Simulation summary

Calculations on ordered InSb0.6As0.4 (C2) with PET-OMat-S (machine-learned potential) (remark: without LO-TO splitting) yield a highest Γ-point phonon frequency of 196 1/cm.
Calculations on the barium ruthenium arsenide BaRuAs (P4/nmm) with rVV10 (remark: without LO-TO splitting) yield a highest Γ-point phonon frequency of 244 1/cm.
With PET-OMat-S (machine-learned potential), we obtain for the manganese iron silicide MnFe2Si3 (Cmmm) (remark: without LO-TO splitting) a highest Γ-point phonon frequency of 444 1/cm.
With PET-OMat-S+D3(BJ) (machine-learned potential), we obtain for C8H10N2O3 (Cc) (at a pressure of 4 GPa) (remark: without LO-TO splitting) a highest Γ-point phonon frequency of 3267 1/cm.
Measurements on LiBr (Fm-3m) find a highest zone-centre phonon of 170 cm⁻¹ (film, far-infrared transmission). Calculations on wurtzite lithium bromide (at a pressure of 4.5 GPa) with GGA-PBEsol (remark: without LO-TO splitting) yield a highest Γ-point phonon frequency of 401 1/cm.
With HSE06+D3(BJ), we obtain for C6H4S4 (P-1) (at 2 GPa) (remark: doubtful: the cell isn't fully relaxed; without LO-TO splitting) a highest Γ-point phonon frequency of 3271 1/cm.
With HISS, we obtain for BaCaPb (P4/nmm) (remark: without LO-TO splitting) a highest Γ-point phonon frequency of 193 1/cm.
Calculations on Cu2GeS2Te (Imm2) with PET-OMAD-S (machine-learned potential) (remark: without LO-TO splitting) yield a highest Γ-point phonon frequency of 355 1/cm.
With PET-MAD-S 1.6 (machine-learned potential), we obtain for Hf3Si5Ge (C2) (remark: without LO-TO splitting) a highest Γ-point phonon frequency of 328 1/cm.
With MACE-MPA-0 (machine-learned potential), we obtain for ordered Ba0.5Sr0.5ZnSn (P-3m1) (remark: without LO-TO splitting) a highest Γ-point phonon frequency of 166 1/cm.
Calculations on trimanganese silicide (Pm-3m) with PET-OMat-S (machine-learned potential) (remark: without LO-TO splitting) yield a highest Γ-point phonon frequency of 359 1/cm.
Calculations on Lu6CN2 (C2/m) with MACE-MPA-0 (machine-learned potential) (remark: without LO-TO splitting) yield a highest Γ-point phonon frequency of 455 1/cm.
With PET-OMAD-S (machine-learned potential), we obtain for ordered Sc2Sn0.5Ge0.5Se (P2/m) (remark: without LO-TO splitting) a highest Γ-point phonon frequency of 272 1/cm.
With GGA-PBEsol, we obtain for ZnB2O4 (I4/m) (remark: without LO-TO splitting) a highest Γ-point phonon frequency of 1199 1/cm.
Calculations on intermetallic Co4LiIn3 (P4/mmm) with GGA-PBEsol (remark: without LO-TO splitting) yield a highest Γ-point phonon frequency of 494 1/cm.
Calculations on LuWO4 (C2/c) with PET-OMat-S (machine-learned potential) (remark: without LO-TO splitting) yield a highest Γ-point phonon frequency of 767 1/cm.
With PET-OMat-S (machine-learned potential), we obtain for Cd3Zn4S3Te4 (R3m) (remark: without LO-TO splitting) a highest Γ-point phonon frequency of 301 1/cm.
With PET-OMat-S (machine-learned potential), we obtain for W4CuAgGa2 (Pm) (remark: without LO-TO splitting) a highest Γ-point phonon frequency of 213 1/cm.
Calculations on the lithium bismuth oxide Li3BiO4 (I4/mmm) with SevenNet-0 (machine-learned potential) (remark: without LO-TO splitting) yield a highest Γ-point phonon frequency of 530 1/cm.
With GGA-PBEsol, we obtain for intermetallic MoAu7 (P-6m2) (remark: without LO-TO splitting) a highest Γ-point phonon frequency of 182 1/cm.
With MACE-MPA-0 (machine-learned potential), we obtain for CaPbCu4O6 (Pmm2) (remark: without LO-TO splitting) a highest Γ-point phonon frequency of 554 1/cm.
Calculations on UPt4Ag (F-43m) with PET-OMat-S (machine-learned potential) (remark: without LO-TO splitting) yield a highest Γ-point phonon frequency of 253 1/cm.
With PET-OMat-S (machine-learned potential), we obtain for Cd2Be4Se3Te3 (P3m1) (remark: without LO-TO splitting) a highest Γ-point phonon frequency of 540 1/cm.
Calculations on the lanthanum yttrium indium telluride La2YIn3Te6 (C2/m) with SevenNet-0 (machine-learned potential) (remark: without LO-TO splitting) yield a highest Γ-point phonon frequency of 134 1/cm.
With GGA-PBEsol, we obtain for PbCs2Cl5Br (I4mm) (remark: without LO-TO splitting) a highest Γ-point phonon frequency of 262 1/cm.
Calculations on V2Si2O7 (Fd-3m) with PET-OMat-S (machine-learned potential) (remark: without LO-TO splitting) yield a highest Γ-point phonon frequency of 876 1/cm.
In the lab, AgGaO2 (3-layer polytype, R-3m) shows a highest zone-centre phonon of 674 cm⁻¹ (powder, Raman). Calculations on silver gallium oxide (P3m1) with GGA-PBEsol (remark: without LO-TO splitting) yield a highest Γ-point phonon frequency of 600 1/cm.
With MACE-MPA-0 (machine-learned potential), we obtain for ordered HgTl2Se0.5S0.5 (P2/m) (remark: doubtful: it relaxed to a cell whose proportions differ from the given one's by over 8%; without LO-TO splitting) a highest Γ-point phonon frequency of 176 1/cm.
With GGA-PBEsol, we obtain for HgZn3S3Se (P3m1) (remark: without LO-TO splitting) a highest Γ-point phonon frequency of 330 1/cm.
With PET-OMat-S (machine-learned potential), we obtain for Mn4FeAl5 (P4/mmm) (remark: doubtful: it relaxed to a cell whose proportions differ from the given one's by over 8%; without LO-TO splitting) a highest Γ-point phonon frequency of 344 1/cm.
With rVV10, we obtain for Mn2GeBr6 (C2/m) (remark: without LO-TO splitting) a highest Γ-point phonon frequency of 193 1/cm.
Calculations on ZrTiGe2Se2 (P4mm) with PET-MAD-S 1.6 (machine-learned potential) (remark: without LO-TO splitting) yield a highest Γ-point phonon frequency of 280 1/cm.